DFT results

BEEF-vdW run on silver iodide (AgI3) (#166) (remark: without LO-TO splitting) finished: ω_max(Γ) = 120 1/cm
r2SCAN run on Ti-Al compound TiAl2 (#194) (remark: doubtful) finished: phonon-limited basal-plane resistivity at 300 K = 34.55 μΩ cm, phonon-limited electrical resistivity ρ_c at 300 K = 21.79 μΩ cm, total EPC strength λ = 0.122, 300 K electron mean free path = 15.53 nm
PBEsol run on Sn3GeO8 (#148) finished: maximum phonon frequency at Γ (simulation cell) = 663.8 1/cm, SnO2–GeO2 mixing energy (Pa-3 endmembers as reference) = 3.677 meV atom⁻¹
GW (G0W0@r2SCAN) run on MgGa2SiN4 (#121), -1.5% biaxial strain in the (001) plane finished: calculated min. direct gap = 4.834 eV
PBEsol run on Ta2SiGe3 (#156) finished: minimum optical phonon frequency ω_min at the Γ point (imaginary modes negative) = -43.65 1/cm
HSE12s run on Mg2PdO4 (Cmmm) finished: calculated band gap = 3.93 eV
PBEsol run on scandium aluminum nitride (ScAlN2) (#166), at 2.5 GPa finished: calculated min. direct gap = 2.512 eV
PBEsol run on Sr-Au-Al compound SrAu2Al3 (#191) finished: intrinsic resistivity at 300 K = 12.6 μΩ cm
AM05 run on orthorhombic OsB2 (Pmmn), -2% biaxial strain in the (001) plane finished: mean atomic volume = 8.8 Å3/atom; vs measured: unstrained OsB2 (Pmmn): volume = 9.18 Å³/atom (diffraction)
r2SCAN run on HgZn5S6 (P3m1) finished: enthalpy of formation = -0.85 eV atom⁻¹
BLYP run on barium cobalt iridium arsenide (BaCoIrAs2) (#22) (remark: doubtful: it includes the strain energy of another functional's geometry) finished: BaIr2As2–BaCo2As2 mixing energy (I4/mmm endmembers as reference) = 8.349 meV atom⁻¹
optB86b-vdW run on Y-Ti-Pt-Pd compound YTiPtPd (#216) finished: enthalpy of formation = -0.75 eV atom⁻¹